Simulation summary

| Compound | Space group | System | Method | Remark | Result | experiment |
|---|---|---|---|---|---|---|
| gold vanadium selenide Au$_{3}$VSe$_{4}$ | #215 | - | HSE06 | - | electronic dielectric constant 7.71; index of refraction 2.78; birefringence magnitude 0.000; reflectivity below the band gap 0.221; electronic polarizability α$_{e}$ 34.8 Å³ per formula unit | - |
| lead zirconium titanium oxide Pb$_{4}$Zr$_{3}$TiO$_{12}$ | #1 | negative charge carriers (e⁻) | r²SCAN + spin-orbit coupling | - | largest ratio of power factor to scattering time at 300 K 12 ×10¹⁰ W/(m K² s); largest ratio of power factor to scattering time at 600 K 22 ×10¹⁰ W/(m K² s); largest ratio of power factor to scattering time at 900 K 26 ×10¹⁰ W/(m K² s) | - |
| AgSb2F12 | P-1 | - | r²SCAN+rVV10 | - | E$_{hull}$ 0.0 meV/atom; cohesion energy 3.56 eV per atom; crystal density 4.69 g/cm^3; spin-orbit-corrected formation energy per atom -2.257 eV per atom | - |
| strontium silver scandium telluride SrAgScTe$_{3}$ | #11 | p-type carriers | r²SCAN + spin-orbit coupling | The undoped crystal's own electrons and holes change the coefficient by 10 μV/K or more up to 10¹⁸ per cm³ at 600 K and up to 10¹⁹ at 900 K, and the second set's often at heavier doping and lower temperature too. Those values hang on the gap, and on giving electrons and holes the same relaxation time. r2SCAN usually makes a gap too narrow. HSE06 gives these bands a gap of 0.81 eV | thermoelectric power at 300 K and a carrier density of 1e+18 cm⁻³ 401 uV/K; thermoelectric power at 300 K and a carrier density of 1e+19 cm⁻³ 213 uV/K; thermoelectric power at 300 K and a carrier density of 1e+20 cm⁻³ 81 uV/K; thermoelectric power at 300 K and a carrier density of 1e+21 cm⁻³ 28 uV/K | - |
| zinc arsenide ZnAs | #2 | T/K = 300 | r²SCAN | metallic, and in good metals electrons carry most of the heat; the lattice part leaves out scattering by electrons, so may be too high | lattice contribution to the thermal conductivity 4.4 W/m-K; lattice thermal conductivity without isotope scattering 4.4 W/m-K; lattice thermal conductivity of a polycrystal with 100 nm grains 3.0 W/m-K; lattice component of thermal diffusivity 2.3 mm²/s; C$_{V}$ per unit volume 1.89 MJ/(m³ K); heat-capacity-weighted relative anharmonic linewidth (% of phonon frequency) 3.3 | ZnAs (Pbca): thermal conductivity 2 W/(m K) (295 K, total conductivity measured at 2-400 K) |
| BaCo2(PO4)2 | P21/c | - | r²SCAN+U | - | total magnetic moment per atom 0.00 μB per atom | - |
| scandium indium selenide ScInSe$_{2}$ | #166 | - | r²SCAN + spin-orbit coupling | The undoped crystal's own electrons and holes change the coefficient by 10 μV/K or more up to 10¹⁹ per cm³ at 600 K and up to 10¹⁹ at 900 K, and the second set's often at heavier doping and lower temperature too. Those values hang on the gap, and on giving electrons and holes the same relaxation time. r2SCAN usually makes a gap too narrow. HSE06 gives these bands a gap of 0.44 eV | intrinsic carrier concentration n$_{i}$ at T = 300 K 1.7e+17 cm^-3; intrinsic carrier concentration n$_{i}$ at T = 600 K 5.3e+18 cm^-3; intrinsic carrier concentration n$_{i}$ at T = 900 K 2.1e+19 cm^-3 | - |
| Na$_{2}$PdP$_{2}$O$_{7}$ | #15 | T/K = 600 | r²SCAN | - | 100 × F$_{cubic}$/F$_{harmonic}$ at classical thermal displacements 19; percent of heat-carrying phonon scattering due to four-phonon processes 28; tunnelling contribution as a percentage of thermal conductivity 43 | - |
| scandium telluride Sc$_{8}$Te | #189 | - | r²SCAN | - | vibrational contribution to the free energy at 50 K 30 meV/atom; vibrational contribution to the free energy at 100 K 27 meV/atom; vibrational contribution to the free energy at 200 K 9 meV/atom; vibrational contribution to the free energy at 298 K -20 meV/atom; vibrational contribution to the free energy at 600 K -153 meV/atom; vibrational contribution to the free energy at 1000 K -388 meV/atom | - |
| CuGaTeSe | #9 | - | r²SCAN + spin-orbit coupling | The undoped crystal's own electrons and holes change the coefficient by 10 μV/K or more up to 10¹⁹ per cm³ at 900 K, and the second set's often at heavier doping and lower temperature too. Those values hang on the gap, and on giving electrons and holes the same relaxation time. r2SCAN usually makes a gap too narrow. HSE06 gives these bands a gap of 1.26 eV | intrinsic carrier concentration n$_{i}$ at T = 300 K 1.8e+13 cm^-3; intrinsic carrier concentration n$_{i}$ at T = 600 K 2.5e+16 cm^-3; intrinsic carrier concentration n$_{i}$ at T = 900 K 4.5e+17 cm^-3 | - |
| sodium chromium oxide NaCr$_{3}$O$_{8}$ | #12 | - | r²SCAN+U and HSE06 | - | electronic dielectric constant 3.90; ε$_{ion}$ 3.64; index of refraction 1.97; birefringence magnitude 0.251; reflectivity below the band gap 0.107; electronic polarizability α$_{e}$ 18.4 Å³ per formula unit | - |
| calcium gallium arsenide CaGa$_{2}$As$_{2}$ | #166 | T/K = 600 | r²SCAN | - | κ$_{L}$ along a in a single 100 nm grain 3.2 W/m-K; lattice thermal conductivity κ$_{L}$ of an individual 100 nm crystallite along the b axis 3.2 W/m-K; lattice contribution to the thermal conductivity along c within one grain of size 100 nm 2.5 W/m-K | - |